MnFe2Pt4Ni5 (space group Pmmm), +2% uniaxial strain along [100] | PBEsol | total magnetic moment per atom 1.2 Bohr magnetons per atom
Ba2SnTe4 (space group I4/mmm) | PBEsol | D(E) averaged from about 0.2 eV below to about 0.2 eV above E_F 0.752 states/eV per atom
w-BN (space group P63mc), +1.5% biaxial strain in the (0001) plane | PBEsol | energy relative to the unstrained structure 8.533 meV per atom | mean in-plane stress (negative in compression) 15.15 GPa
Fe2RuNi (space group R-3m) | PBEsol | volume per atom 12 A^3/atom
InSb, -0.8% axial strain in the [111] direction | CHGNet 0.3.0+D3(BJ) (machine-learned potential) | volume per atom 35 A^3/atom; vs experimental value: unstrained InSb (F-43m): volume 34.12 Å³/atom (diffraction)
ordered Cd0.5Zn0.5S (space group P-4m2), (001) biaxial strain, ε = -1.5% | PBE (remark: without LO-TO splitting) | highest phonon wavenumber at q = 0 (without LO–TO splitting) 298 cm-1
MoReS2Te2 (space group Imm2), (001) biaxial strain, ε = +1.5% | PBE | unit cell dimension a 7.173 angstrom | lattice parameter b 7.476 angstrom | c lattice constant 10.13 angstrom | D_calc 7.353 g/cm^3 | mean NN distance 2.508 angstrom | shortest bond length from S to its first coordination sphere 2.352 angstrom
ordered Ta0.5Nb0.5N (space group Imm2), (100) biaxial strain, ε = -2% | PBEsol | distance from N to its farthest first-shell neighbor 2.202 angstrom | ε_zz (z normal to the (100) plane) 1.294 %
ordered Hf0.5Zr0.5Se2 (space group P-4m2) | PBE | enthalpy of formation -1.1 eV atom⁻¹
natroxalate (NaCO2) | PBEsol | unit cell dimension a 3.460 angstrom | lattice parameter b 5.264 angstrom | c lattice constant 10.42 angstrom | D_calc 2.347 g/cm^3 | mean NN distance 1.531 angstrom | conventional unit cell angle β 92.60 degrees; vs experimental value: a = 3.482, b = 5.262, c = 10.432 Å (X-ray powder diffraction, on the paper's own axes)
K3Ta2NbO9 (space group P4/mmm) | PBE | calculated energy band gap 1.6 eV
TaC (space group P63/mmc) | r²SCAN (remark: without LO-TO splitting) | highest phonon wavenumber at q = 0 (without LO–TO splitting) 708 cm-1